DFT-PBEsol run on IrCu2 [No. 139], -1% biaxial strain in the (110) plane finished: atomic volume = 12.2 Å³/atom
DFT-PBEsol run on ilmenite-type MnSnO3 [R-3], at 9 GPa finished: highest spin magnetic moment among all atomic sites = 4.273 μB
PET-OMat-S (machine-learned potential) run on Ga2AlInSb4 [Pmm2], +3% uniaxial strain along [010] finished: strain energy = 5.370 meV per atom, uniaxial stress σ (positive in tension) = 1.782 GPa
PBE+U run on Eu2IrZn3 [No. 194] finished: a-axis lattice constant = 5.666 Å, lattice parameter c = 8.958 Å
DFT-PBE run on SnSe2, sheet, +0.5% biaxial strain in its plane finished: computed band gap = 0.80 eV
DFT-PBE run on ZnSnSeTe [No. 160] (remark: doubtful) finished: lattice parameter c = 26.50 Å, Zn-site bond length averaged over the 6 nearest neighbours = 3.276 Å
MS2 run on gallium(III) nitride (GaN) [No. 194] finished: computed minimum direct band gap = 1.803 eV; vs measured: GaN (P63mc): band gap 3.45 eV (298 K, direct)
PBE+D3(BJ) run on corundum-type indium(III) oxide, +2% biaxial strain in the (11-20) plane finished: computed minimum direct band gap = 0.816 eV; vs measured: unstrained In2O3 (Ia-3): optical gap 3.7 eV
MACE-MPA-0 (machine-learned potential) run on AuNiO2 [No. 194], +1.5% uniaxial strain along [1-100] finished: atomic volume = 12.0 Å³/atom
DFT-PBE run on Ca2Ni12As7 [P-6] finished: highest spin magnetic moment among all atomic sites = 0.000 μB
DFT-PBE run on A7 antimony, at 4.5 GPa finished: ⟨v_F⟩ = 6.924 10⁵ m/s
DFT (LDA) run on Ge2BiSbTe5 [No. 160], -0.8% biaxial strain in the (0001) plane (remark: doubtful: the gap is so narrow that the bands may be crossed or inverted) finished: computed minimum direct band gap = 0.266 eV
DFT-PBE run on zinc gallium telluride (ZnGa2Te4) [No. 5] finished: computed band gap = 1.04 eV; vs measured: ZnGa2Te4 (defect chalcopyrite, I-4): band gap 1.35 eV (298 K, structure uncertain)
vdW-DF run on ZrReSe3Te [No. 156], at 6 GPa finished: density of states within about 0.2 eV of the Fermi energy = 0.688 states/eV per atom
SevenNet-0 (machine-learned potential) run on SrNiMnAs2 [No. 119] finished: Voigt–Reuss–Hill shear modulus = 22.59 GPa, aggregate Young's modulus Y (VRH) = 59.32 GPa, elastic constant C11 = 97.39 GPa, elastic constant C12 = 34.07 GPa, elastic constant C13 = 42.63 GPa, elastic constant C33 = 56.55 GPa
PBE+D4 run on ordered In0.75Ga0.25P [No. 215], -2% uniaxial strain along [111] finished: computed band gap = 0.77 eV; vs measured: In0.75Ga0.25P (P63mc): band gap 1.6 eV (nanostructure, 10 K, photoluminescence assigned to band-to-band emission)
PET-MAD-S 1.6 (machine-learned potential) run on ZrSi2O6 [No. 5], +1.2% uniaxial strain along [010] finished: atomic volume = 15.7 Å³/atom
DFT-PBEsol run on ZrTiV2N4 [No. 10], +2.4% biaxial strain in the (001) plane (remark: doubtful) finished: density of states within about 0.2 eV of the Fermi energy = 0.572 states/eV per atom
DFT-PBEsol run on CsCuCl3 [P63/mmc] finished: magnetic moment per atom = 0.20 Bohr magnetons per atom
rigid-ion Morse (force field) run on lithium orthogermanate (Li4GeO4) [No. 63] finished: atomic volume = 9.8 Å³/atom; vs measured: volume 9.60 Å³/atom (diffraction)
PET-MAD-S 1.6 (machine-learned potential) run on HfZrWSe6 [P3m1] (remark: doubtful: it includes the strain energy of another functional's geometry) finished: formation energy = -1.09 eV per atom
DFT-PBE run on ZrSeTe, nanosheet, +1.6% uniaxial strain in its plane, at right angles to a shortest lattice vector, other dimensions held finished: workfunction = 4.92 eV
SevenNet-0 (machine-learned potential) run on Ba2BiTaO6 [No. 123] finished: atomic volume = 16.3 Å³/atom
WC run on Zn2SO [Cm], +3% shear strain between [001] and [100] finished: hole conductivity effective mass (directional harmonic mean) = 0.430 m₀